Calculated properties

Within r²SCAN+rVV10, YbCaAs in I4/mmm, no. 139 is found to have a crystallographic density D_x of 6.16 g/cc, a decomposition energy (negative if stable) of 103 meV per atom, an E_coh of 3.59 eV/atom and a N(E_F) of 0.85 per eV per atom. Within r2SCAN meta-GGA, Cu3CsSe2 in R-3m, no. 166 (remark: the crystal is unstable) is found to have a −ΔE_rxn for O2 uptake of 3.32 eV per molecule. SnBr2 (tin(II) bromide) in Pnnm, no. 58 was studied in r²SCAN+rVV10, where its crystallographic density D_x equals 4.47 g/cc and its E_coh equals 2.92 eV/atom. In experiments on SnBr2 (Pnma), the density is 4.923 g/cm³ and the cohesive energy is 2.71 eV per atom (heats of formation). Mn3Cl8 in C2/m, no. 12 was studied in r²SCAN+U, where its V/N equals 22.9 Å³ per atom. Within r2SCAN meta-GGA, YMn3Al4O12 in Im-3 is found to have a V/N of 9.2 Å³ per atom. IrNiO4 in I41md, no. 109 was studied in r²SCAN+U, where its net spin moment equals 0.17 Bohr magnetons per atom. VTiO3 in Pnma, no. 62 was studied in DFT (PBE), where its V/N equals 8.9 Å³ per atom. KCN (potassium cyanide) in R3m, no. 160 (compare: mixture) was studied in PBE against the same mixture, where its formation energy from competing phases (GGA-PBE) equals 162 meV per atom. Within r²SCAN+rVV10, CuZn2GaTe4 in I-42m is found to have a volumetric elastic modulus of 55 GPa, a shear elastic modulus of 27 GPa and an elastic modulus (E) of 69 GPa. LuOCl (lutetium oxychloride) in Pmmn, no. 59 was studied in HSE06 hybrid DFT, where its ΔH_f equals -3.18 eV/atom. Experimentally, LuOCl (R-3m) has a formation enthalpy of -987.3 kJ/mol (solution calorimetry in 1.000 N HCl). Within r²SCAN+rVV10, NbAgCs2Se4 in Fddd, no. 70 is found to have a crystallographic density D_x of 4.75 g/cc, a decomposition energy (negative if stable) of 13 meV per atom and an E_coh of 3.90 eV/atom. Within r2SCAN meta-GGA, chalcopyrite CuGaS2 in I-42d is found to have a r2SCAN electronic dielectric constant of 7.31. Experimentally, it has an electronic permittivity of 6.15 (chalcopyrite). Sn5Ge2As2Te10 in R-3m, no. 166 was studied in r²SCAN+rVV10, where its ΔH_f equals -0.14 eV/atom. K2MoCl6 (potassium hexachloromolybdate(IV)) in Fm-3m, no. 225 was studied in r²SCAN+U, where its net spin moment equals 0.00 Bohr magnetons per atom. AlCdCsTe3 in P1, no. 1 was studied in r2SCAN meta-GGA, where its crystallographic density D_x equals 4.74 g/cc. Within HSE06 hybrid DFT, LaTlO2Cl2 in P4mm, no. 99 is found to have a calculated band gap of 1.12 eV.